DFT results

Formula  Space group  System  Functional  Remark  Result  observed
BaMnO2  P3_121  -  DFT-HSE06  -  largest local spin magnetic moment μ_spin 4.442 Bohr magnetons  -
Ag4CdLa5  P4/mmm  +2% biaxial strain in the (001) plane  MACE-MPA-0 (machine-learned potential)  -  strain energy 3.471 meV atom⁻¹; mean in-plane normal stress in the tension-positive convention 1.017 GPa  -
C12H16HgN2S8  C2/m  -  rVV10  doubtful  hole eff. mass (directional harmonic avg.) 2.296 m0  -
PtPd3Ni4  I4/mmm  -  DFT-PBEsol  -  V/N 12.7 Å3/atom  -
C14H20MnN2O10  P-1  -  rVV10  -  V/N 9.0 Å3/atom  volume = 9.37 Å³/atom (295 K, diffraction)
UCo4Sn  F-43m  +0.5% uniaxial strain along [111]  r²SCAN+SOC  -  near-Fermi-level density of states (DOS, window half-width ≈ 0.2 eV) 1.083 states/eV per atom  -
BaBi4Hg2  Cmmm  -  rMS-RPBEl  -  theoretical energy band gap 0.00 eV  -
BaC2  C2/m  on the lattice of CaC2  MS2  -  hole eff. mass (directional harmonic avg.) 1.420 m0  -
In3Ga3P2Sb3As  P1  -  DFT-PBEsol  -  formation energy -0.13 eV per atom  -
AgAl6CoRu2  Amm2  at 20 GPa  DFT-r2SCAN  -  unit-cell parameter a 4.253 Å; unit cell dimension b 4.256 Å; length of lattice vector c 13.76 Å; mass per unit volume 7.075 g/cm3; mean nearest-neighbour distance 2.472 Å; distance from silver to the closest atom in its first coordination shell 2.496 Å  -
Cl8KNaTl2  I-4  -2% uniaxial strain along [100]  DFT-r2SCAN  -  electron effective mass m* 0.58 m0  -
SZn  P3m1  -2.4% biaxial strain in the (11-20) plane  DFT-r2SCAN  -  electron effective mass m* 0.20 m0  unstrained SZn (hexagonal (C6v)): electron mass = 0.28 m_e (single crystal)
B8NbV7  C2  +3% biaxial strain in the (001) plane  v2-sregTM  -  near-Fermi-level density of states (DOS, window half-width ≈ 0.4 eV) 0.388 states/eV per atom  -
CdCu2O4  I4_1/a  -1.5% biaxial strain in the (001) plane  SCAN0  -  theoretical energy band gap 2.69 eV  -
Ag2CuSn  Fm-3m  -  DFT-PBEsol  -  formation energy 0.08 eV per atom  -
C4H9NO4Se  Pc  at 2 GPa  HISS  -  theoretical E_g (direct) 5.790 eV; hole eff. mass (directional harmonic avg.) 1.760 m0  -
F2NbO8Sn2V  Cm  -  DFT-PBEsol  -  V/N 16.1 Å3/atom  -
Cu2GeS4Zn  P-42m  -  DFT-PBEsol  -  theoretical energy band gap 0.00 eV  Cu2GeS4Zn (orthorhombic, Pmn21): band gap = 2.1 eV
MoGa12  Im-3  -  DFT-HSE06  doubtful: it includes the strain energy of another functional's geometry  formation energy -0.05 eV per atom  -
PoSe2  C2/m  -  r²SCAN+rVV10  -  V/N 29.1 Å3/atom  -
Mo3V  Fm-3m  -  DFT-PBEsol  -  lowest q = 0 optical phonon frequency ν_opt (minus sign if imaginary) 224.7 cm^-1; reflectance (589 nm) 57.25 %; RI at 193 nm 0.733  -
As3GeInZn  Cm  +3% biaxial strain in the (001) plane  DFT-r2SCAN  -  maximum first-shell bond length around indium 2.677 Å; perpendicular strain ε_⊥ along the (001) normal -2.342 %  -
Al2SSe2  Cc  -  PET-OMat-S (machine-learned potential)  -  G_Hill 20.40 GPa; E_Hill 48.67 GPa; ν_VRH 0.193; v_L (polycrystal) 4.080 km s⁻¹; polycrystalline shear wave velocity 2.517 km s⁻¹; Debye temperature from elastic constants 282.1 K  -
O2Sn  I4/m  -  DFT-r2SCAN  -  V/N 15.2 Å3/atom  O2Sn (P42/mnm): volume = 11.91 Å³/atom (diffraction)
C5H4N2O3Se2  P-1  on the lattice of C5H4N2O3S2  r²SCAN0  -  theoretical E_g (direct) 4.078 eV  -
AlO3Ru  R-3  -  DFT-PBEsol  -  unit-cell parameter a 4.847 Å; length of lattice vector c 14.07 Å; mass per unit volume 6.127 g/cm3; mean nearest-neighbour distance 1.892 Å  -
Cd5SSeTe3  Cm  +1.5% biaxial strain in the (001) plane  DFT-PBEsol  -  V/N 31.1 Å3/atom  -
Mn3Ni4Pt4  Immm  -  DFT-r2SCAN  not the ground state  magnetic moment per atom 1.37 μB/atom  -
ordered Ti2In0.5Ga0.5  C2/m  -  SevenNet-0 (machine-learned potential)  doubtful: it relaxed to a cell whose proportions differ from the given one's by over 8%  G_Hill 17.85 GPa; E_Hill 50.62 GPa; ν_VRH 0.418; v_L (polycrystal) 4.624 km s⁻¹; polycrystalline shear wave velocity 1.736 km s⁻¹; Debye temperature from elastic constants 225.6 K  -
Bi3O7Sn  C222_1  -  MACE-MPA-0 (machine-learned potential)  -  V/N 15.1 Å3/atom  -
BeHg3S2Se2  R3m  on the lattice of BeCd3S2Se2  DFT-r2SCAN  -  mean nearest-neighbour distance 2.412 Å; average Hg-site bond length (4 nearest neighbors) 2.581 Å  -
AgAl2AsSe2  I-4m2  -  DFT-r2SCAN  -  electron effective mass m* 0.19 m0  -